{"compound": "PaRu2Si2", "space_group": "I4/mmm, #139", "method": "DFT-r2SCAN", "remark": "the magnetic order is undecided", "magnetic moment [μB per atom]": 0.1}
{"compound": "YNi3Ga2", "space_group": "P6/mmm, #191", "method": "DFT-r2SCAN", "volume [Å³ per atom]": 15, "experiment": "volume = 14.99 Å³/atom (diffraction)"}
{"compound": "TiMnAs", "space_group": "P-62m, #189", "method": "r2SCAN+rVV10", "formation energy [eV per atom]": -0.8}
{"compound": "Cs2AgNiF6", "space_group": "Cmmm, #65", "method": "r2SCAN+U", "formation energy [eV per atom]": -2.3}
{"compound": "YRh2", "space_group": "Fd-3m, #227", "method": "DFT-r2SCAN", "shear modulus [GPa]": 65.9, "Young's modulus [GPa]": 175}
{"compound": "K2BeF4", "space_group": "Pnma", "method": "r2SCAN0", "magnetic moment [μB per atom]": 0.0}
{"compound": "lutetium oxychloride", "space_group": "R-3m, #166", "method": "an optimally tuned hybrid (PBE-based, with a spin-orbit correction)", "calculated excess of the least direct gap over the band gap, by the optimally tuned hybrid [eV]": 0.22}
{"compound": "Ca2CoTcO5", "space_group": "Pnma, #62", "method": "DFT-r2SCAN", "density [g/cm³]": 4.64, "energy above competing phases [meV/atom]": 52, "cohesive energy [eV/atom]": 5.54}
{"compound": "SnS2O7", "space_group": "Cc, #9", "method": "DFT-PBE", "density [g/cm³]": 2.58, "cohesive energy [eV/atom]": 4.37}
{"compound": "BaRh4P4", "space_group": "C2/m", "system": "no spin", "method": "r2SCAN+rVV10", "volume [Å³ per atom]": 20}
{"compound": "copper(III) fluoride", "space_group": "R-3c, #167", "system": "compare: mixture", "method": "PBE against the same mixture", "energy in PBE above the mixture of its competing phases [meV per atom]": -87}
{"compound": "Cs2Hg3I8·H2O", "space_group": "Cm, #8", "method": "r2SCAN+rVV10", "density [g/cm³]": 5.41, "energy above competing phases [meV/atom]": -4, "cohesive energy [eV/atom]": 2.29}
{"compound": "Sr2MnO3F", "space_group": "P4/nmm", "method": "DFT-HSE06", "calculated band gap [eV]": 2.8}
{"compound": "SrThF6", "space_group": "Cmmm, #65", "method": "DFT-HSE06", "calculated band gap [eV]": 8.9}
{"compound": "Li4Ge7O16", "space_group": "R-3m, #166", "method": "DFT-r2SCAN", "calculated least direct gap [eV]": 3.64}
{"compound": "Li2BeO2", "space_group": "P2_1/c, #14", "method": "DFT-r2SCAN", "shear modulus [GPa]": 56.9, "Young's modulus [GPa]": 139}
{"compound": "FeCoIr", "space_group": "I4mm, #107", "method": "DFT-PBE", "volume [Å³ per atom]": 12}
{"compound": "Ca2La2O2S3", "space_group": "R-3m, #166", "method": "r2SCAN+rVV10", "density [g/cm³]": 4.25, "energy above competing phases [meV/atom]": -1, "cohesive energy [eV/atom]": 6.14}
{"compound": "La3OsI3", "space_group": "P2_1/m, #11", "method": "r2SCAN+rVV10", "magnetic moment [μB per atom]": 0.0}
{"compound": "thallium indium ditelluride", "space_group": "I-42d, #122", "method": "DFT-r2SCAN", "magnetic moment [μB per atom]": 0.0}
{"compound": "Cs2KBiBr6", "space_group": "P-3m1, #164", "method": "r2SCAN+rVV10", "formation energy [eV per atom]": -1.6}
{"compound": "LaIrI", "space_group": "P4/nmm, #129", "method": "DFT-r2SCAN", "density [g/cm³]": 8.25, "energy above competing phases [meV/atom]": 218, "cohesive energy [eV/atom]": 5.19, "states at Fermi level [per eV per atom]": 0.46}
{"compound": "calcium hexafluoroplatinate", "space_group": "R-3, #148", "method": "DFT-PBE", "density [g/cm³]": 4.41, "energy above competing phases [meV/atom]": -117, "cohesive energy [eV/atom]": 4.17, "experiment": "density = 4.86 g/cm³ (LiSbF6 type, powder)"}
{"compound": "Li4MnO4F", "space_group": "I-4", "system": "transition: Curie", "method": "r2SCAN+rVV10 fit to orders, mean field", "mean-field Curie temperature by the fit to orders [K]": 17}